Formula & Symmetry & Functional & Volume [Å³/atom] & lab value \\
\hline
Ni2O3(ClO4) & P-3 & DFT (r2SCAN) & 14 & - \\
alpha-BiI & C2/m & r2SCAN+rVV10 & 40 & volume 39.31 Å³/atom (diffraction) \\
OsTl₂Br₆ & I4/m & DFT (r2SCAN) & 31 & - \\
Cu3PS4 & Pmn21 & r2SCANh & 17 & volume 17.52 Å³/atom (diffraction) \\
V₂O₃ (vanadium sesquioxide) & Ia3̄ & DFT (r2SCAN) & 10 & V2O3 (R-3c): volume 9.88 Å³/atom (diffraction) \\
PtPd₂S₆ & P2₁/c & r2SCAN+rVV10 & 19 & - \\
ScB3C3 & Pm-3n & DFT (r2SCAN) & 7 & - \\
FeRuO4 & P21/c & DFT (r2SCAN) & 10 & - \\
CoGdB₄ & Pbam & DFT (r2SCAN) & 10 & - \\
MAB phase Mn2AlB2 & Cmmm & DFT (r2SCAN) & 10 & volume 9.35 Å³/atom (diffraction) \\
SnAuLi & F4̄3m & DFT (r2SCAN) & 21 & SnAuLi (P63/mmc): volume 19.01 Å³/atom (diffraction) \\
Fe₃Li₂SbO₈ & Cc & r2SCAN+U & 11 & - \\
Co₂Cs₇Cl₆F₅ & P4/mmm & DFT (r2SCAN) & 28 & - \\
ZnNd₂BaS₅ & I4/mcm & DFT (PBE) & 24 & volume 23.24 Å³/atom (diffraction) \\
CuCdBS3 & C2221 & HSEsol & 17 & - \\
YbBrF & P4/nmm & DFT (PBE) & 23 & - \\
GdRbTeS & Pmmn & r2SCAN+rVV10 & 33 & - \\
FeIrB₂O₆ & R3̄ & r2SCAN+U & 9 & - \\
Ir₂Ca₅N₆ & I4/mmm & DFT (PBE) & 16 & - \\
Co₃MgLi₄O₈ & R3̄m & r2SCAN+U & 8 & - \\
Be₄Ni₃Mn & P4/mmm & r2SCAN+rVV10 & 9 & - \\
Fe2CoN & C2221 & DFT (r2SCAN) & 10 & - \\
Sc₅Lu₆TlO₁₈ & Pm & hybrid DFT (HSE06) & 12 & - \\
TaZrS₃ & P6₃22 & DFT (r2SCAN) & 20 & - \\